Simulation summary

| Formula | Symmetry | System | Method | Electron band mass [m_e] | experiment |
|---|---|---|---|---|---|
| In₅PAs₄ | I4̄m2 | - | LAK | 0.03 | - |
| Hf₂SnGeO₈ | Cmmm | +1% biaxial strain in the (001) plane | SCAN | 0.35 | - |
| Pb₂ZrSnO₆ | P4mm | +1% biaxial strain in the (110) plane | r2SCAN meta-GGA | 0.38 | - |
| Sb2Te3 | - | sheet | DFT (PBEsol) | 0.10 | - |
| CuPt-ordered GaAlAs₂ | - | - | r2SCAN meta-GGA | 0.09 | - |
| YLuTa₂O₈ | P2 | - | SCAN | 1.83 | - |
| Zn₃InGaO₆ | R3m | +3.6% uniaxial strain along [1-100], other dimensions held | DFT (PBEsol) | 0.17 | unstrained Zn3InGaO6 (R-3m): electron mass 0.2 m_e (Seebeck coefficient against carrier density) |
| CaZnO₂ | R3̄m | - | LDA+U | 0.33 | - |